DFT results

Li3N in P6/mmm / PBE0 / theoretical band gap 2.71 eV; vs measured: band gap = 2.18 eV (hexagonal alpha-Li3N, single crystal, optical measurement)
monoclinic strontium aluminate / vdW-DF-cx / lattice constant a 5.182 Å / lattice constant b 8.813 Å / lattice constant c 8.421 Å / cell angle β 93.57 degrees; vs measured: a = 8.444, b = 8.822, c = 5.16 Å (298 K, powder diffraction, on the paper's own axes)
LTB in I41cd / HSE06 / energy of formation -2.53 eV/atom; vs measured: formation enthalpy = -3377 kJ/mol (tetragonal)
manganese(II) orthosilicate olivine / optB86b-vdW (remark: in its own antiferromagnetic order) / net moment 0.00 μB/atom
marcasite iron ditelluride / vdW-DF2 / lattice constant a 5.501 Å / lattice constant b 6.531 Å / lattice constant c 4.040 Å; vs measured: a = 5.29, b = 6.27, c = 3.86 Å (on the paper's own axes)
magnesium indium sulfide in Imma / r2SCAN+D3 / energy of formation -1.06 eV/atom
rock-salt MgS in Fm-3m / r2SCAN+D3 (remark: of the electrons alone, at long wavelengths) / refractive index 2.22 / birefringence 0.000; vs measured: refractive index = 2.271 (B1, at 589 nm)
AlB2-type chromium diboride / MS2 / bulk modulus 251 GPa; vs measured: bulk modulus = 230 GPa (powder, high-pressure X-ray diffraction)
HgSb4S8 in C2/c / PBE / lattice constant a 22.539 Å / lattice constant c 30.761 Å / cell angle β 104.01 degrees
CsCdAuS2 in Cmme / PBE0 / theoretical least direct gap 4.18 eV
empressite (AgTe) / r2SCAN+D4 / volume 26.1 Å³/atom; vs measured: volume = 25.74 Å³/atom (diffraction)
calcite-type ferric borate / AM05 / lattice constant a 4.612 Å / lattice constant c 14.398 Å; vs measured: a = 4.628, c = 14.488 Å (calcite type, 298 K, X-ray powder diffraction)
lanthanum copper oxytelluride in P4/nmm / r2SCAN / lattice constant a 4.177 Å / lattice constant c 9.367 Å; vs measured: a = 4.181, c = 9.342 Å (Rietveld refinement of powder diffraction)
Nb4Sr5O15 in P-3c1 / r2SCAN+D4 / volume 13.2 Å³/atom; vs measured: volume = 13.30 Å³/atom (293 K, diffraction)
Na2In2GeSe6 in Cc / LDA / energy of formation -0.64 eV/atom
tungsten tetrachloride in C2/m / r2SCAN+D3 / volume 23.3 Å³/atom